PBEsol on HSE06 geometries run on monoclinic ZrO2 (P21/c), Se on O's site, charge -1, spin 1/2, on the O site with 3 Zr at a mean 2.09 Å, about C1 symmetry, nucleus: Zr with 6 O at 2.14 to 2.27 Å and 1 Se at 2.49 Å, with the most spin (remark: hardly checked against measurements for such a metal; the orbital term is left out, and may be large; the isotropic part lacks core polarization) finished: axial ⁹¹Zr hyperfine coupling b (A∥ = a + 2b) = 8.19 MHz
r2SCAN on HSE06 geometries run on alpha-quartz SiO₂ (#154), Mg-Ge pair (Mg_{Si}–Ge_{Si}), charge -1, spin 1/2, about C1 symmetry, nucleus: Si with 4 O at 1.61 to 1.63 Å, 3.76 Å from the atom with the most spin (remark: HSE06, which gave the structure, may spread the hole too far) finished: net spin on the atom (in its Voronoi cell) = -0.001 electrons
LAK on r2SCAN geometries run on BN in the cubic F-43m structure with 3.12% of the N atoms replaced by Ge (2.7×10²¹ cm⁻³), periodic dopant array, charge state q = 0, cell fixed to the undoped r2SCAN lattice, local symmetry 3m, no SOC (remark: not checked against measurements; another form is close in energy, and other methods may prefer it) finished: calculated mean energy of the majority-spin Ge p level in the gap (above the valence band edge) = 1.88 eV, calculated bottom of the majority-spin Ge p level in the gap (above the valence band edge) = 1.38 eV, calculated top of the majority-spin Ge p level in the gap (above the valence band edge) = 2.20 eV, filling of the majority-spin Ge p level in the gap = 100 %, share on Ge of the majority-spin Ge p level in the gap = 33 %
DFT (r2SCAN) run on Mn on a grain-boundary Sc site in L12 Al₃Sc (Σ11 symmetric tilt, plane (113), axis [11̄0]), solute concentration at the boundary of 1 atom/1.11 nm² (remark: not checked against measurements) finished: segregation energy from a substitutional site in bulk Al3Sc (negative if bound) (most stable site) = -0.65 eV
ωB97M-V/SMD//B3LYP-D4 run on second intermediate (Int2) in aqueous F⁻ cleavage of the Si-Ge bond in the Si(GeH₃)(OH)₂-GeH₃ SiGe cluster model, no further explicit waters, etchant at 1 mol/L, associative path; at this point: with the bond broken and a new group on the center finished: intrinsic atomic orbital charge on the central Si = 1.62 e, intrinsic atomic orbital charge on the leaving Ge = -0.39 e, Si-F Wiberg bond order (new bond) = 0.59
DD-PBE0 on HSE06 geometries run on cubic Y₂O₃ (#206), vacancy-N pair (V_{Y}–N_{O}), charge -1, spin 1/2, on the Y site with 6 O at a mean 2.28 Å, about C1 symmetry, nucleus: Y with 5 O at 2.14 to 2.29 Å, 3.48 Å from the atom with the most spin (remark: this charge is never the stable one) finished: net spin on the atom (in its Voronoi cell) = 0.005 electrons
HSE06 ΔSCF on r2SCAN+rVV10 geometries run on clean InP(110) surface, C atom (in C6H18N3Sn; bonded to 3 H and N; C-N 1.45 Å; one of 4 alike) of reacted Sn(NMe2)4 (split into C6H18N3Sn (on In) and C2H6N (on P)), adsorbed at an areal density of 0.68/nm² (remark: not checked against measurements; other products may be lower) finished: core-level C 1s binding-energy shift (relative to C bonded to 3 H and N in gaseous Sn(NMe2)4) = -0.74 eV
RPBE on rescaled PBEsol geometries run on Co (P63/mmc), (30-31) surface, unreconstructed, terrace ending in a close pair of planes, vicinal to (10-10), second lowest-energy edge termination in PBEsol, whose least coordinated atom is Co with 6 neighbours (remark: not checked against measurements) finished: work function = 4.17 eV; vs expt.: Co (hcp, P63/mmc): work function = 4.92 eV (He I UPS)
DFT (r2SCAN) run on TiB₂ (#191), N interstitial (Nᵢ), a further low-energy defect structure, 2 B adjacent to the N atom, which lies 1.10 Å from the closest ideal B site finished: vibrational energy ħω of N in the fixed host (lowest of three modes) = 68 meV, vibrational energy ħω of N in the fixed host (middle of three modes) = 102 meV, vibrational energy ħω of N in the fixed host (highest of three modes) = 108 meV
a mean-field microkinetic model on rev-vdW-DF2 (worse than guessing on published processes) run on thermal ALD of MoSi2 on Si-terminated hexagonal MoSi2(10-11) from Mo(N(CH3)2)4, then SiH3Cl, doses: 10 Pa for 2 s then 100 Pa for 10 s, with 5 s purges (remark: this model missed its lab check; growth from the precursor alone may be false; the model has no sink for the precursor's carbon, so any that stays limits growth; saturation is unsure, as dense layers rebuild the surface; unlimited, CVD-like growth from an endless supply of gas, off the film's composition, with solid C favoured; the precursor alone deposits more if its residues can form a compound) finished: net Mo growth per cycle (400 °C) = 4500 atoms/nm², net Si growth per cycle (400 °C) = 830 atoms/nm²
r2SCAN on r2SCAN+rVV10 geometries run on (1̄11) face of monoclinic-phase HfO₂ hydroxylated to 2.3 terminal and 2.3 bridging OH nm⁻² with 2.3 coadsorbed H₂O nm⁻², O atom (bonded to O and 2 Hf of the surface) of adsorbed atomic O, adsorbed at an areal density of 0.76/nm² (remark: less sure, as electrons probably drifted into a level that the hole pulls down) finished: Bader charge of O (with the core hole, counting its charge) = -0.35 e, adsorbate's gain of Bader electrons with the core hole (which overstates the charge transfer) = 0.73
r2SCAN on r2SCAN+rVV10 geometries run on AlN(101̄0) with one NH₂ adsorbed at each top-layer Al site and one H at each top-layer N site, intact adsorbed MoO2Cl2, adsorbed at an areal density of 1.08/nm² finished: shift of the vacuum level by the adsorbate (relative to the adsorbate-free surface) = 1.98 eV
HSE06 on r2SCAN+rVV10 geometries run on polar orthorhombic Hf₀.₅Zr₀.₅O₂ (space group 29) with cation-site Ag at 6.25% and compensating O vacancies on 4.69% of the O sublattice, σ = 0, Hf₁₅Zr₁₅Ag₂O₆₁ SQS (one configuration), lowest path found for P reversal of 32 f.u., no constraint on the path finished: calculated band gap (at the transition state) = 4.10 eV
PBEsol on rescaled r2SCAN geometries run on OsSi (#221), isolated [110] nanowire with a diameter of 0.56 nm, made, 8-atom Os₄Si₄ repeat unit, axial transport at 300 K (remark: not checked against measurements) finished: ballistic conductance (Fermi level shifted by -0.2 eV) = 2.43 G₀, ballistic conductance (Fermi level shifted by -0.1 eV) = 3.62 G₀, ballistic conductance (Fermi level shifted by +0.1 eV) = 2.52 G₀, ballistic conductance (Fermi level shifted by +0.2 eV) = 3.28 G₀
LAK on r2SCAN geometries run on amorphous Ga2O3, Ga atom (bonded to 5 O; 2.70 Å from the defect) at interstitial H (charge +1; as a hydroxyl; nearest metals Ga at 2.4 Å, Ga at 2.4 Å, Ga at 2.5 Å, Ga at 2.5 Å and Ga at 2.6 Å) (remark: such values missed their lab check; a learned potential made the glass) finished: quadrupole coupling C_Q of ⁷¹Ga = -7.0 MHz
LAK with a full core hole on r2SCAN geometries run on amorphous In-Ga-O with In:Ga = 2:1, O atom (neighbours Ga at 1.83 Å (which has 4 O), Ga at 1.96 Å (6 O), In at 2.16 Å (6 O)), quenched structure 2, no defects, broadening of 1 eV, energy axis shifted so the ZnO peak matches experiment (remark: such values missed their lab check; a learned potential made the glass) finished: onset of the O K-edge absorption (where the cross-section reaches 0.25 Mb) = 532.46 eV, centroid of the O K-edge absorption (over 528 to 548 eV) = 538.51 eV, peak energy of the O K-edge absorption (1st of 3 peaks) = 535.0 eV, peak energy of the O K-edge absorption (2nd of 3 peaks) = 539.3 eV, peak energy of the O K-edge absorption (3rd of 3 peaks) = 541.3 eV